AuCu3-type LaTl₃ by PET-OMAD-S (machine-learned potential) -> volume 27.7 Å³/atom
ordered Sn₀.₃₁₂₅Ge₀.₀₆₂₅Si₀.₆₂₅ (#3) by PET-MAD-S 1.6 (machine-learned potential) -> volume 24.5 Å³/atom
Al by PBEsol -> volume 16.2 Å³/atom; vs observed: volume 16.60 Å³/atom (diffraction)
Sr₂OTe (#166) by PBE+D3(BJ) -> volume 25.6 Å³/atom
Cs₂AuInCl₆ (#31), at 8 GPa by PBE -> volume 24.6 Å³/atom
2H-WSSe, +1% biaxial strain in the (0001) plane by rev-vdW-DF2 -> volume 19.5 Å³/atom
Ge₁₃Si (#160), +3% biaxial strain in the (10-10) plane by Tersoff (force field) -> volume 23.5 Å³/atom
BaPbZrHfO₆ (#25) by PBEsol -> volume 14.4 Å³/atom
Mo₃ReS₄Se₄ (#156) by PBE+D3(BJ) -> volume 18.3 Å³/atom
WReS₃Se (#156) by PBE+D3(BJ) -> volume 17.8 Å³/atom
Ge₂N₂O (#36), +1% uniaxial strain along [010] by PBEsol -> volume 14.1 Å³/atom; vs observed: unstrained Ge2N2O (Cmc21): volume 13.68 Å³/atom (diffraction)
tetragonal YPO₄ by r2SCAN -> volume 11.9 Å³/atom; vs observed: volume 11.94 Å³/atom (diffraction)
CdZn5S6 (P3m1), at 1 GPa by PET-OMAD-S (machine-learned potential) -> volume 19.8 Å³/atom
CdZnSe2 (R3m) by PBE+D3(BJ) -> volume 25.6 Å³/atom
PtPdSnSi (#26), -1% biaxial strain in the (010) plane by PBEsol -> volume 17.0 Å³/atom
AlB₃N₄ (#187) by MACE-MPA-0+D3(BJ) (machine-learned potential) -> volume 10.6 Å³/atom
NaAg2SbTe4 (I-42m) by PBE -> volume 36.6 Å³/atom
MgCdSn₂Se₄ (#65), -0.8% uniaxial strain along [001] by PBE -> volume 25.1 Å³/atom
CrTiSiN (#160), -1% biaxial strain in the (0001) plane by MACE-MPA-0 (machine-learned potential) -> volume 11.3 Å³/atom
Pb2SSe (P4/nmm), -2.4% uniaxial strain along [001] by PBEsol -> volume 26.5 Å³/atom
ordered Cs₀.₅Na₀.₅F (#123) by LDA -> volume 20.2 Å³/atom
Cs₂PbSnBr₆ (#83), at 4 GPa by LDA -> volume 32.3 Å³/atom
GeSb₂Se₄ (#119) by r2SCAN -> volume 26.1 Å³/atom
cubic SnTe by LAK -> volume 35.0 Å³/atom; vs observed: volume 31.45 Å³/atom (diffraction)
CaMn₂Sb₂ (#164), -0.8% biaxial strain in the (0001) plane by r2SCAN -> volume 26.2 Å³/atom
W₄MoCAs₄ (#156), -1.5% biaxial strain in the (11-20) plane by PBE -> volume 14.8 Å³/atom
Mg₅ZnO₆ (#157), at 10 GPa by PBEsol -> volume 10.4 Å³/atom
Ti4ZnSnC2 (P-6m2) by PBE -> volume 14.5 Å³/atom
ordered In₀.₅Ga₀.₅Sb (#156) by LDA -> volume 30.8 Å³/atom
CdSnSb2 (R3m) by MACE-MPA-0 (machine-learned potential) -> volume 36.0 Å³/atom
CdI2-type TiTe₂, -0.8% biaxial strain in the (0001) plane by r2SCAN+rVV10 -> volume 27.2 Å³/atom; vs observed: unstrained TiTe2 (P-3m1): volume 26.76 Å³/atom (diffraction)
Au₂CuSn₃ (#164) by PBE -> volume 22.3 Å³/atom